Computed values

1. ZrTiGe2(11-20) surface (No. 166), 7.6 Å film: GGA-PBE WF 4.34 eV
2. Zn3Sn (No. 59), Ga-on-Zn substitution (GaZn) (next to 3 Sn and 7 Zn), 8.33% Ga: GGA-PBE cell length a 4.294 Å, unit cell dimension b 5.415 Å, c 6.594 Å, mean distance between the dopant and its 10 nearest neighbours 2.882 Å, per-atom volume change ΔV/V0 1.202 %
3. GaAl3P3As (R3m), (11-20) surface, 9.7 Å film: GGA-PBEsol electron affinity χ 4.66 eV
4. MoSTe (P-3m1), sheet, 2 layers: LDA valence band maximum below the vacuum level 6.10 eV
5. Nb2AsP(010) surface (No. 44), 5.1 Å film: WC D(E) averaged from about 0.2 eV below to about 0.2 eV above EF 1.021 states/eV per atom
6. Ti3CoPt2GeSi2 (No. 38): PET-OMat-S (machine-learned potential) isotropic aggregate VS 2.941 km/s, Debye temperature ΘD from the average sound velocity 399.7 K
7. zinc-blende AlSb: GGA-PBE Hill shear modulus 29.16 GPa, Young's modulus (Voigt–Reuss–Hill average) 73.24 GPa, elastic stiffness c11 77.42 GPa, elastic stiffness c12 36.27 GPa, elastic stiffness c44 36.84 GPa [experiment: shear modulus 31.9 GPa, Young's modulus 83 GPa (polycrystal, 298 K), C11 88 GPa, C12 43.41 GPa (zinc blende, 300 K), C44 41.55 GPa (sphalerite, 300 K, ultrasonic wave propagation)]
8. AlInGaAs3 (No. 9): GGA-PBE effective mass of electrons 0.02 m0